First-principles data

Q: What does r2SCANh give for SeSiSr₃ [#156] (at a pressure of 2 GPa)?
A: The calculated band gap is 1.26 eV.

Q: What does WC give for CdMnSe₂ [#166]?
A: The calculated band gap is 0.00 eV.

Task: estimate the PBEsol result for CaNi₂P₂ [#139] (lattice parameters set to LaNi₂P₂ values).
Answer: calculated band gap 0.00 eV

Q: What does LDA give for Ga₃InS₄ [#156] (uniaxial [1-100] strain of +3%)?
A: The calculated band gap is 0.70 eV.

Task: estimate the LDA result for OSTa [#65] (at a pressure of 8 GPa).
Answer: calculated band gap 0.00 eV

Task: estimate the rev-vdW-DF2 result for MoSeTe [#187].
Answer: calculated band gap 0.56 eV

Experimentally, YNbO4 (C2/c) has a band gap of 4.1 eV.
Task: estimate the PBEsol result for YNbO₄ (yttrium niobate) [#115].
Answer: calculated band gap 1.66 eV

Task: estimate the HSE06@PBE result for GeO₄Si [#20] (uniaxial [001] strain of +2%).
Answer: calculated band gap 6.10 eV

As measured, Se (P3221) has a band gap of 1.8 eV (grey (trigonal)).
Task: estimate the r2SCAN+D3(BJ) result for trigonal selenium [#154].
Answer: calculated band gap 1.11 eV

Task: estimate the r²SCAN result for Cu₃S₃SeV [#160] (+2.25% equibiaxial strain in (0001), other strain components zero).
Answer: calculated band gap 1.10 eV

Q: What does HSE06@PBE give for Cl₅Cs₃K₂ [#123]?
A: The calculated band gap is 6.17 eV.

Task: estimate the PBE+D2 result for BSb [P-6m2].
Answer: calculated band gap 0.00 eV

Q: What does PBE0@PBE give for O₄SiSn [#4] (remark: doubtful: the step to a band edge, which was taken from another method's bands, may not hold here)?
A: The calculated band gap is 4.98 eV.

As measured, CdTe2 (Pa-3) has a band gap of 1.08 eV (film, indirect gap).
Q: What does LDA give for CdTe₂ [#205]?
A: The calculated band gap is 0.21 eV.

Experiment gives AlSb (F-43m) a band gap of 1.6 eV (sphalerite, 298 K).
Task: estimate the PBE0@PBE result for AlSb (aluminum antimonide).
Answer: calculated band gap 2.37 eV

In the lab, WSeS (P3m1) shows an optical gap of 1.89 eV (film, 1 layer, 4 K, reflectance contrast and photoluminescence).
Q: What does HSE06@PBE give for WSeS (tungsten sulfoselenide) [#8] (+1% (001) biaxial strain)?
A: The calculated band gap is 1.34 eV.

Q: What does PBEsol give for hexagonal copper monoselenide (-2.4% (0001) biaxial strain)?
A: The calculated band gap is 0.00 eV.

Q: What does r2SCAN+rVV10 give for Ge2BiSbTe5 [R3m] (-1% biaxial strain in the (0001) plane)?
A: The calculated band gap is 0.15 eV.

Task: estimate the rev-vdW-DF2 result for HfSi₈Ti₇ [#6] (-1.5% (001) biaxial strain).
Answer: calculated band gap 0.00 eV

Q: What does HSE06@PBE give for MoS₄Se₂W₂ [#156]?
A: The calculated band gap is 1.16 eV.

Q: What does PBE give for BiGeTe₂ [#166]?
A: The calculated band gap is 0.00 eV.

Q: What does SCAN give for AlInN₄Y₂ [#156]?
A: The calculated band gap is 1.47 eV.

As measured, NiAs (niccolite, P63/mmc) has a band gap of 0 eV (metallic, no gap).
Q: What does PBEsol give for NiAs (nickel arsenide) [#225]?
A: The calculated band gap is 0.00 eV.

In experiments on Al2Cu (Al2Cu type, I4/mcm) at ambient pressure, the band gap is 0 eV (a metal, no gap).
Task: estimate the PBE+D3 result for fluorite-type Al₂Cu (at a pressure of 5 GPa).
Answer: calculated band gap 0.00 eV